DFT results

At the r²SCAN level, NbMoRuCo in F4̄3m (remark: doubtful: the run may have ended in a false, metastable or unconverged electronic or spin state) shows a magnetization M of 0.01 μB per atom. At the EV93 level, BaMoCl6 in R-3 shows a magnetization M of 0.25 μB per atom. At the LDA+U level, NaMnO₂ in P1̄ shows a magnetization M of 0.00 μB per atom. According to r²SCAN, LuVO₃ perovskite (at 10 gigapascals) has a magnetization M of 0.40 μB per atom. According to v2-sregTM, Cs2UCl6 in P-3m1 has a magnetization M of 0.22 μB per atom. According to r²SCAN, UCo₂Ge₂ in P4/mmm (remark: doubtful) has a magnetization M of 0.05 μB per atom. At the LDA level, Cu₂ZnO₄ in Fd3̄m shows a magnetization M of 0.00 μB per atom. As measured, Fe0.333Co0.333Ni0.333 (alloy, Fm-3m) has a saturation moment per atom of 1.702 μB (5 K, SQUID magnetometry). At the vdW-DF-cx level, FeCoNi in Pnma shows a magnetization M of 1.53 μB per atom. According to r²SCAN, Ir₂Ni in Cmmm has a magnetization M of 0.47 μB per atom. According to HSE, CrBi₄Te₇ in C2/m ((010) biaxial strain, ε = +0.8%) has a magnetization M of 0.33 μB per atom. According to LDA, Ru₂IrCo₃Ni₂ in Pmmm ((001) biaxial strain, ε = -1.5%) has a magnetization M of 0.56 μB per atom. According to GGA-PBEsol, CoCuP in F4̄3m (with the lattice vectors of CoCuAs) has a magnetization M of 0.00 μB per atom. According to GGA-PBEsol, Y2V2O7 in Fd-3m has a magnetization M of 0.18 μB per atom. At the GGA-PBEsol level, NpOSe in P4/nmm (+2.4% axial strain in the [100] direction) shows a magnetization M of 1.00 μB per atom. At the r²SCAN level, PtFe₄Ni₃ in C2 (+3% axial strain in the [100] direction) shows a magnetization M of 1.75 μB per atom. According to GGA-PBEsol, Fe₂PtMnNi₄ in P4/mmm has a magnetization M of 1.39 μB per atom. At the LDA level, VMnIrNi in Pmmm shows a magnetization M of 0.23 μB per atom. At the GGA-PBEsol level, Nb₄W₂CoNi in R3̄m shows a magnetization M of 0.09 μB per atom. At the rev-vdW-DF2 level, NiAlCl₆ in C2/m ((100) biaxial strain, ε = +1.5%) shows a magnetization M of 0.12 μB per atom. According to HSE, Co5NiGe4 in Pm has a magnetization M of 0.80 μB per atom. According to mTASK, CrCu₅ in C2/m has a magnetization M of 0.00 μB per atom. At the PBEsol+U+SOC level, NaCrS₂ in P3̄m1 shows a magnetization M of 0.75 μB per atom. At the GGA-PBEsol level, CrTi2SiC4 in P3m1 shows a magnetization M of 0.24 μB per atom. According to HSE, SrMnSi in P4/nmm has a magnetization M of 1.14 μB per atom. When Co0.5Ni0.5 (alloy, Fm-3m) is measured, the saturation moment per atom is 1.14 μB. According to LAK, L10 CoNi in P4/mmm (started as P4/mmm) has a magnetization M of 1.29 μB per atom. At the rVV10 level, RhNi₄ in I4/mmm ((001) biaxial strain, ε_∥ = +2%, ε_⊥ = 0) shows a magnetization M of 0.71 μB per atom. According to HSE12s, PuNi₃ in Pm3̄m (remark: doubtful) has a magnetization M of 1.18 μB per atom. According to mBJ, C₁₀H₂₂MnN₄O₁₆P₄ in P1̄ has a magnetization M of 0.09 μB per atom. According to BEEF-vdW, FeAu₂In in Pmmm (+3% axial strain in the [100] direction) has a magnetization M of 0.00 μB per atom. At the r²SCAN level, Co₄FePtNi₁₂ in P1̄ (uniaxial ε_[100] = +2%, ε_⊥ = 0) shows a magnetization M of 1.09 μB per atom. At the GGA-PBEsol level, TiFeNi₂ in I4/mmm (with the lattice vectors of TiFePt₂) (remark: doubtful) shows a magnetization M of 0.62 μB per atom. According to WC, CuAl2-type FeGe₂ (uniaxial ε_[001] = +1.5%, ε_⊥ = 0) has a magnetization M of 0.40 μB per atom.